Calculated properties

Within DD-r2SCANH, orthorhombic RbNaAuBi [Ama2] is found to have a calculated band-gap energy of 1.34 eV.
tetragonal AgMn$_2$InTe$_4$ [I-42m] ((001) in-plane biaxial strain of -1.5%) was studied in PBEsol, where its calculated band-gap energy equals 0.82 eV.
Within HSE06, orthorhombic LaYMo$_2$N$_6$ [Amm2] ((010) in-plane biaxial strain of -2.25%) is found to have a calculated band-gap energy of 1.40 eV.
Hg8Se5Te3 [P3m1] (on the lattice of Cd8Se5Te3) was studied in HISS, where its calculated band-gap energy equals 0.00 eV.
Within HISS, RbLiSnCl6 [P312] (at 3 GPa) is found to have a calculated band-gap energy of 5.10 eV.
Within HSE06, MgPt2In [I4/mmm] (-1.5% biaxial strain in the (001) plane) is found to have a calculated band-gap energy of 0.00 eV.
In experiments on unstrained PbHfO3 (perovskite, Pbam), the band gap is 3.4 eV (optical measurement). rhombohedral lead hafnate [R3m] (-2.25% biaxial (0001) strain at constant perpendicular cell length) was studied in PBEsol, where its calculated band-gap energy equals 2.85 eV.
Within GW (G0W0@r2SCAN), trigonal Rb2La2SSe3 [P3m1, trigonal] (lattice parameters set to Cs2La2SSe3 values) is found to have a calculated band-gap energy of 3.59 eV.
Within HSE06, rhombohedral Hf$_3$TiN$_3$ [R3m] is found to have a calculated band-gap energy of 0.00 eV.
Within PBEsol, monoclinic Si$_3$C [C2/m] is found to have a calculated band-gap energy of 0.00 eV.
Within N12, Ba2H2BrCl3 [Pm] is found to have a calculated band-gap energy of 5.35 eV.
In experiments on In0.25Ga0.75N (alloy, wurtzite, P63mc), the band gap is 2.71 eV (film, spectroscopic ellipsometry). InGa3N4 [R3m] was studied in HSE06, where its calculated band-gap energy equals 1.75 eV.
tetragonal potassium azide [P4/mmm] was studied in HSE06, where its calculated band-gap energy equals 4.94 eV.
Within HISS, rhombohedral CuGaW$_2$O$_6$ [R3] is found to have a calculated band-gap energy of 0.00 eV.
Within DD-r2SCANH, monoclinic GaAl$_5$Sb$_5$As [Cm] is found to have a calculated band-gap energy of 1.61 eV.
orthorhombic ordered Ga$_{0.5}$Al$_{0.5}$P$_{0.75}$As$_{0.25}$ [Pmm2] was studied in LDA (VWN), where its calculated band-gap energy equals 1.30 eV.
Within HSE06, tetragonal ordered MgS$_{0.8}$Se$_{0.2}$ [I4/mmm] is found to have a calculated band-gap energy of 3.52 eV.
trigonal ordered W$_{0.75}$Mo$_{0.25}$S$_{1.25}$Se$_{0.75}$ [P3m1] was studied in B3LYP, where its calculated band-gap energy equals 1.48 eV.
Within r2SCAN+SOC, orthorhombic Zr$_3$TaC$_4$ [Cmmm] is found to have a calculated band-gap energy of 0.00 eV.
Within DD-RSH-CAM, trigonal Ti$_3$Pt$_3$Sn$_2$Si [P3m1] is found to have a calculated band-gap energy of 1.11 eV.
tetragonal ordered Ta$_{0.5}$Nb$_{1.5}$Se [P4mm] was studied in HSE06+D3(BJ), where its calculated band-gap energy equals 0.00 eV.
As measured, SrAl4O7 (C2/c) has an optical gap of 5.11 eV (powder, doped with 15% Dy3+, combustion synthesis, UV absorption). monoclinic strontium dialuminate [C2/c] was studied in r2SCAN, where its calculated band-gap energy equals 4.47 eV.
tetragonal ordered Sc$_{0.25}$In$_{0.25}$Al$_{0.5}$N [P-4m2] ((100) in-plane biaxial strain of -2.4%) was studied in LMBJ, where its calculated band-gap energy equals 2.93 eV.
Experiment gives unstrained In2Te3 (sphalerite, high-temperature, F-43m) a band gap of 1.0 eV (298 K, approximate). Within HSE06+D3(BJ), Bi2Te3-type indium(III) telluride (-2.4% strain applied along the [0001] axis) is found to have a calculated band-gap energy of 0.00 eV.
Within HSE06, Ga5As4Sb [R3m] is found to have a calculated band-gap energy of 0.41 eV.
monoclinic Li$_5$YO$_4$ [C2/m] was studied in HSE06, where its calculated band-gap energy equals 3.31 eV.
As measured, BAs (zincblende, F-43m) has a band gap of 1.82 eV. BAs [R-3m] was studied in QSGW, where its calculated band-gap energy equals 1.13 eV.
tetragonal FrGaO$_2$ [I-42d] ((001) in-plane biaxial strain of -2.4%) was studied in HSE12, where its calculated band-gap energy equals 5.10 eV.
Within HISS, Ag2In2Se3Te [C2] is found to have a calculated band-gap energy of 1.27 eV.
cubic IrAg$_7$ [Fm-3m] (+3% biaxial (001) strain at constant perpendicular cell length) was studied in HSE06, where its calculated band-gap energy equals 0.00 eV.
Within TM, rhombohedral La$_2$RuAlO$_6$ [R-3] is found to have a calculated band-gap energy of 0.00 eV.
Within HSE06+D3(BJ), monoclinic Lu$_3$ScC$_2$Cl$_4$ [Pm] is found to have a calculated band-gap energy of 1.61 eV.